Calculated properties

TaMoRhPt (space group Pmmm, No. 47); DFT (r2SCAN); cell volume per atom: 15.3 A^3/atom
B3PAsSb (space group P3m1, No. 156), uniaxially strained by +0.8% along [0001]; DFT (r2SCAN); cell volume per atom: 14.6 A^3/atom
Y2TaNbSe8 (space group C2); DFT (r2SCAN); calculated band gap Eg: 0.19 eV
NiAs-type BaO (space group P63/mmc); hybrid DFT (HSE06) (remark: without LO-TO splitting); highest optical phonon frequency at Γ: 437 cm^-1; vs expt.: BaO (Fm-3m): highest zone-centre phonon 146 cm⁻¹ (infrared TO mode)
Hf2ZrNbN4 (space group P3m1, No. 156); DFT (r2SCAN); cell volume per atom: 11.5 A^3/atom
RbCsBr2 (space group R-3m, No. 166); evGW0@r²SCAN; calculated band gap Eg: 7.38 eV
HfMoSi2C4 (space group P3m1, No. 156), (0001)-plane biaxial strain: +2%; SevenNet-l3i5 (machine-learned potential) (remark: without LO-TO splitting); highest optical phonon frequency at Γ: 883 cm^-1
NbAuAl (space group P-6m2, No. 187); MACE-MPA-0 (machine-learned potential); formation energy: -0.27 eV/atom
ScNaSe2 (space group R3m, No. 160), in the ScAgSe2 lattice; hybrid DFT (HSE06); calculated direct band gap: 3.230 eV
CsTl2NbSe4 (space group I-42m, No. 121), in the RbTl2NbSe4 lattice; DFT (PBEsol) (remark: without LO-TO splitting); highest optical phonon frequency at Γ: 315 cm^-1
SrRu2S4O2 (space group C2, No. 5); DFT (PBEsol); crystallographic density Dx: 4.571 g/cc; avg. NN distance rNN: 2.148 Å; lattice constant a: 5.847 Å; unit cell dimension b: 10.13 Å; c lattice constant: 5.538 Å; angle between the a and c axes of the conventional cell: 94.92 °
AgHg2InTe4 (space group I-42m, No. 121); DFT (LDA); modulus of rigidity (Hill average): 15.10 GPa; E_VRH: 40.98 GPa; elastic stiffness c11: 59.62 GPa; elastic stiffness c12: 41.79 GPa; elastic stiffness c13: 41.78 GPa; elastic stiffness c33: 58.93 GPa
MgAg2Cu (space group I4/mmm, No. 139), (110)-plane biaxial strain: +1.2%; r²SCAN+SOC; calculated band gap Eg: 0.00 eV
MgMnPt4Au2N2 (space group I4/mmm, No. 139); DFT (r2SCAN) (remark: not the ground state); formation energy: -0.05 eV/atom
KBaBiI6 (space group P312, No. 149); DFT (LDA); cell volume per atom: 45.6 A^3/atom
ZrTi3P2Se4 (space group Pm); DFT (LDA); density of states N(E) averaged over approximately EF ± 0.4 eV: 0.406 states/eV per atom
ScAl2N3 (space group Imm2, No. 44); DSH; calculated direct band gap: 4.483 eV
HfTaSi2O7 (space group C2, No. 5); rSCAN (remark: doubtful: it includes the strain energy of another functional's geometry); formation energy: -2.86 eV/atom
GaAlP2 (space group R3m, No. 160); hybrid DFT (HSE06) (remark: without LO-TO splitting); highest optical phonon frequency at Γ: 460 cm^-1
RbK2NaBr4 (space group P2/m, No. 10), (001)-plane biaxial strain: +1.5%; MACE-MPA-0 (machine-learned potential); cell volume per atom: 37.1 A^3/atom
RuTaCN (space group Amm2, No. 38); r²SCAN+SOC; formation energy: -0.21 eV/atom
Ca2Sn4Se5S (space group Cmmm, No. 65); DFT (PBEsol); bulk modulus K: 55 GPa
Ta2FeCoPt4 (space group Cmmm, No. 65), in the Ta2FeCoNi4 lattice; hybrid DFT (HSE06) (remark: doubtful: it relaxed to a cell whose proportions differ from the given one's by over 8%); calculated band gap Eg: 0.00 eV
Cu2Si (space group R-3m, No. 166); DFT (r2SCAN); room-temperature resistivity: 10.5 μΩ cm